Calculated properties

| formula | symmetry | system | method | remark | result | expt. |
|---|---|---|---|---|---|---|
| Ba2BiTaO6 | Pmm2 | -2% uniaxial strain along [010] | DFT (PBEsol) | - | computed band gap E_g 1.90 eV | Ba2BiTaO6 (R-3): band gap = 3.2 eV (film, 40 nm, optical absorption) |
| ordered MgS0.5Se0.5 | C2/c | - | PET-MAD-S 1.6 (machine-learned potential) | - | cell volume per atom 19.1 Å³/atom | - |
| Na2BiSbO4 | C2 | - | DFT (r2SCAN) | - | ⟨d_NN⟩ (Na site, 6-fold coordination) 2.570 Å | - |
| ordered Mg0.5Cd0.5Se | P-6m2 | - | DFT (PBEsol) | - | density 4.737 g/cc; nearest-neighbor distance averaged over all atoms 2.628 Å; cell parameter a 4.552 Å; c 5.756 Å; ⟨d_NN⟩ (Cd site, 5-fold coordination) 2.728 Å | - |
| AuCu | Pm-3m | - | DFT (r2SCAN) | - | mean density of states in a window of roughly ±0.2 eV centred on E_F 0.291 states/eV per atom; mean Fermi speed 11.27 10⁵ m/s; C11 153.2 GPa; C12 158.6 GPa; C44 75.96 GPa | - |
| Au2HgGeTe2S2 | C2 | - | hybrid DFT (HSE06) | - | computed band gap E_g 0.52 eV | - |
| InB4P3Sb2 | R3m | at the lattice parameters of InB4P3As2 | r2SCAN+rVV10 | - | nearest-neighbor distance averaged over all atoms 2.068 Å; d_avg (Sb site to first-shell neighbours) 2.141 Å | - |
| ordered MnSi0.5Ge0.5 | P21 | - | LDA+SOC | - | mean density of states in a window of roughly ±0.2 eV centred on E_F 0.880 states/eV per atom; largest atomic spin magnetic moment 1.078 μB; largest magnitude of the atomic orbital moment μ_L 0.029 μB | - |
| Ti2Fe3Al | P4/mmm | at the lattice parameters of V2Fe3Al | DFT (PBEsol) | doubtful: the average over energy may be far from the value at the Fermi level itself, and can even change the other way | mean density of states in a window of roughly ±0.2 eV centred on E_F 0.824 states/eV per atom | - |
| Nb4Pt3Rh | Pmmm | - | DFT (LDA) | doubtful: it includes the strain energy of another functional's geometry | heat of formation -0.60 eV per atom | - |
| RuZn7 | Fm-3m | uniaxially strained by +2% along [001] | DFT (r2SCAN) | - | cell volume per atom 13.8 Å³/atom | - |
| PtTa2Te6 | C2/m | on the lattice of PtV2Te6 | r2SCAN+D3(BJ) | - | nearest-neighbor distance averaged over all atoms 2.704 Å; ⟨d_NN⟩ (Ta site, 8-fold coordination) 2.847 Å | - |
| Pb2CdSnS4 | R-3m | - | DFT (LDA) | - | heat of formation -0.57 eV per atom | - |
| ordered Cd0.6Hg0.4S | Imm2 | - | DFT (PBEsol) | - | elastic-constant Debye temperature T_D 193.1 K | - |
| Y3O2 | R-3m | - | vdW-DF3-opt1 | - | cell volume per atom 17.4 Å³/atom | - |
| MoTi3S4Se4 | P3m1 | on the lattice of MoSn3S4Se4 | hybrid DFT (HSE06) | - | computed band gap E_g 0.00 eV | - |
| C2H4O2SSe | Pc | under 6 GPa pressure | rVV10 | - | cell volume per atom 9.6 Å³/atom | C2H4O2SSe (Pc) at ambient pressure: volume = 11.87 Å³/atom (173 K, diffraction) |
| Ta8Ni3Pt | P422 | - | PET-OMat-S (machine-learned potential) | - | cell volume per atom 16.2 Å³/atom | - |
| α-krypton(II) fluoride | I4/mmm | under 1 GPa pressure | HSE06+BSE | - | binding energy of the first direct exciton 4.513 eV; optical gap (lowest bright exciton) 4.537 eV | - |
| Pt5Au | P-62m | - | DFT (r2SCAN) | - | heat of formation 0.10 eV per atom | - |
| C4H2N4S4 | C2/c | - | r2SCAN+D3(BJ) | doubtful | electron effective mass 3.20 mₑ | - |
| Mn2C | I4/mcm | - | DFT (r2SCAN) | - | magnetic moment 1.71 μB/atom | - |
| Mo2AlN | P63/mmc | at the lattice parameters of Mo2CrN | DFT (r2SCAN) | - | mean density of states in a window of roughly ±0.2 eV centred on E_F 0.809 states/eV per atom | - |
| InCuO | R-3m | - | DFT (r2SCAN) | - | cell parameter a 6.009 Å; c 19.25 Å; density 6.434 g/cc; nearest-neighbor distance averaged over all atoms 1.995 Å | - |
| C16H20Te2 | P-1 | - | HSE06+D3(BJ) | - | cell volume per atom 10.1 Å³/atom | - |
| SiGeC2 | P3m1 | at 8 GPa | DFT (PBEsol) | - | cell volume per atom 10.7 Å³/atom | - |
| Pd5AuGe3 | P63/mcm | under 2.5 GPa pressure | DFT (PBEsol) | - | computed band gap E_g 0.00 eV | - |
| C18H12N4 | P-1 | under 1.5 GPa pressure | r2SCAN+D3(BJ) | doubtful | reciprocal of the direction-averaged inverse hole effective mass 0.575 mₑ | - |
| Ni5Ge | C2/m | - | vdW-DF2 | - | mean density of states in a window of roughly ±0.2 eV centred on E_F 1.257 states/eV per atom; spin polarization near the Fermi level -28.90 %; largest atomic spin magnetic moment 0.200 μB | - |
| CsZnCdBO3Cl2 | R3 | - | DD-r2SCANH | - | computed band gap E_g 7.08 eV | - |
| strontium tungsten oxide | I41/amd | at the lattice parameters of BaWO4 | hybrid DFT (HSE06) | - | computed minimum direct band gap 6.142 eV; isotropic shear modulus μ (Hill approximation) 15.51 GPa; modulus of elasticity (Hill average) 39.19 GPa; C11 47.20 GPa; C12 5.67 GPa; C13 20.40 GPa | - |
| TaRuFeIn | F-43m | - | HSE12s | - | cell volume per atom 15.0 Å³/atom | - |